Simulation summary

Cd3 Hg1 Se2 Te2 (space group P3m1) | HSE06 | computed band gap 0.55 eV
Au1 Bi1 Pt6 (space group Fm-3m) | PET-OMat-S (machine-learned potential) | lowest optical phonon at the zone centre (negative if imaginary) 45.72 cm⁻¹
Ba4CaSe5 (space group R-3m), +2.25% shear strain between [0001] and [1-100] | r2SCAN | energy relative to the unstrained cell 1.752 meV/atom | shear stress 0.729 GPa
Bi2STeF2 (space group P3m1) | rVV10 (remark: without LO-TO splitting) | top optical phonon 252 cm⁻¹
Mg1 Sc1 Ti1 (space group I4mm) | PBEsol | resistivity at 300 K 34.9 μΩ cm
1T-palladium diselenide (space group P-3m1) | r2SCAN | volume 20.5 Å³ per atom [experiment: PdSe2 (Pbca): volume 21.20 Å³/atom (diffraction)]
Ag1 Ga1 Pd2 (space group P4/mmm) | r2SCAN+SOC | computed band gap 0.00 eV
Cd1 Hg2 Te5 Zn2 (space group Imm2) | r2SCAN | computed smallest direct gap 0.493 eV